Computed values

Q: What does PET-MAD-S 1.6 (machine-learned potential) give for MgBe2N2 in P-3m1?
A: The volume is 7.6 A^3/atom.
Experimentally, it has a volume of 7.70 Å³/atom (diffraction).

Task: estimate the DFT-PBEsol result for gamma-TiAl in P4/mmm (+3% biaxial strain in the (001) plane).
Answer: volume 16.1 A^3/atom

Task: estimate the DFT-PBE result for cubic BAs in F-43m (at 5 GPa).
Answer: volume 13.4 A^3/atom
Experimentally, BAs (F-43m) at ambient pressure has a volume of 13.63 Å³/atom (diffraction).

Q: What does DFT (LDA) give for GaN?
A: The volume is 11.2 A^3/atom.
Experiment gives it a volume of 11.52 Å³/atom (diffraction).

Task: estimate the DFT-PBEsol result for Cu2LaSi2 in I4/mmm.
Answer: volume 16.6 A^3/atom

Task: estimate the vdW-DF2 result for CuPt7 in Fm-3m.
Answer: volume 17.0 A^3/atom
When it is measured, the volume is 14.77 Å³/atom (diffraction).

Task: estimate the DFT-PBEsol result for B1 SbSc ((110) plane strained biaxially by -1%).
Answer: volume 24.1 A^3/atom
When unstrained SbSc (Fm-3m) is measured, the volume is 25.05 Å³/atom (diffraction).

Q: What does optB88-vdW give for CsCl-type RuTi?
A: The volume is 14.6 A^3/atom.
As measured, it has a volume of 14.47 Å³/atom (diffraction).

Q: What does PET-MAD-S 1.6 (machine-learned potential) give for AlB2-type B2Ti?
A: The volume is 8.5 A^3/atom.
Experimentally, B2Ti (P6/mmm) has a volume of 8.59 Å³/atom (diffraction).

Task: estimate the DFT-PBEsol result for GaInN2 in P-4m2 ((110) plane strained biaxially by +1%).
Answer: volume 13.4 A^3/atom

Q: What does DFT-PBE give for AsNbSi in P4/nmm?
A: The volume is 16.4 A^3/atom.
Experiment gives it a volume of 16.04 Å³/atom (diffraction).

Q: What does DFT-PBEsol give for CSi3 in R3m?
A: The volume is 14.1 A^3/atom.

Task: estimate the DFT (LDA) result for rock-salt OSr in Fm-3m.
Answer: volume 16.3 A^3/atom
Experiment gives it a volume of 17.01 Å³/atom (diffraction).

Task: estimate the EAM (force field) result for B2 MgPd.
Answer: volume 18.0 A^3/atom
As measured, it has a volume of 15.19 Å³/atom (diffraction).

Task: estimate the SCC-DFTB (tight binding) result for Ag ((001) plane strained biaxially by +1.5%).
Answer: volume 19.3 A^3/atom
Experiment gives unstrained Ag (Fm-3m) a volume of 17.06 Å³/atom (diffraction).

Q: What does PET-MAD-S 1.6 (machine-learned potential) give for BInPSb in R3m ((0001) plane strained biaxially by +1.5%)?
A: The volume is 22.3 A^3/atom.